PBE gives In₂GaAlSe₆ (space group P-6m2, no. 187) a volume per atom of 25 A^3/atom. PBEsol gives CsCl-type CsF (space group Pm-3m) a volume per atom of 23 A^3/atom. In experiments on CsF (Fm-3m), the volume is 27.11 Å³/atom (diffraction). PET-OMAD-S (machine-learned potential) gives Ga₇N₆As (space group R3m, no. 160) a volume per atom of 13 A^3/atom. SevenNet-0 (machine-learned potential) predicts that magnesium metasilicate (space group Imm2, no. 44) (starting from the monoclinic Cm structure) has a volume per atom of 9 A^3/atom. In experiments on MgSiO3 (Pbca), the volume is 10.40 Å³/atom (diffraction). PBEsol gives Pb₃HfTi₂O₉ (space group P4mm, no. 99) a volume per atom of 13 A^3/atom. SevenNet-l3i5 (machine-learned potential) gives NbSi₇C₈ (space group P3m1, no. 156) a volume per atom of 11 A^3/atom. r²SCAN gives InGa₅As₆ (space group P3m1, no. 156) (-3% [0001] uniaxial strain) a volume per atom of 23 A^3/atom. PET-OMAD-S (machine-learned potential) predicts that MgNi₂AgGe₂ (space group Pmn2₁, no. 31) has a volume per atom of 15 A^3/atom. PBEsol predicts that cubic hafnium(IV) oxide (at p = 8 GPa) has a volume per atom of 10 A^3/atom. Measurements on HfO2 (Fm-3m) at ambient pressure find a volume of 11.15 Å³/atom (diffraction). r2SCAN+D3(BJ) gives copper dichloride (space group Fm-3m, no. 225) a volume per atom of 19 A^3/atom. Measurements on CuCl2 (C2/m) find a volume of 21.92 Å³/atom (diffraction). PET-MAD-S 1.6 (machine-learned potential) gives Sr2TiSnO6 (space group P4/mmm) a volume per atom of 13 A^3/atom. r²SCAN gives ZnTe (space group P63mc) a volume per atom of 28 A^3/atom. In the lab, ZnTe (F-43m) shows a volume of 28.22 Å³/atom (diffraction).